DFT results

- ordered Cd0.5Zn0.5S0.75Se0.25 (P3m1): Stillinger-Weber (force field) volume 23.1 Å³/atom
- ordered SrHf0.5Ti0.5O3 (P4/mmm), -1% [100] uniaxial strain: DFT (PBEsol) volume 12.7 Å³/atom
- Ba4KP3O (I4/mcm): SevenNet-0 (machine-learned potential) volume 30.3 Å³/atom
- SrSnO3 (strontium tin oxide) (Pm-3m), under 10 GPa: DFT (PBEsol) volume 12.7 Å³/atom; vs experiment: SrSnO3 (Pnma) at ambient pressure: volume 13.07 Å³/atom (diffraction)
- CuAu-ordered GaP0.5As0.5: DFT (PBE) volume 22.2 Å³/atom
- BC8 elemental silicon, +1% equibiaxial strain in (001): DFT-LDA volume 18.1 Å³/atom; vs experiment: unstrained Si (Ia-3): volume 18.26 Å³/atom (diffraction)
- Ge4SnC3 (P3m1), +1% biaxial strain in the (0001) plane: PET-OMat-S (machine-learned potential) volume 16.4 Å³/atom
- A15 Mo3Ga (Pm-3n): PET-OMAD-S (machine-learned potential) volume 14.8 Å³/atom; vs experiment: volume 15.11 Å³/atom (300 K, diffraction)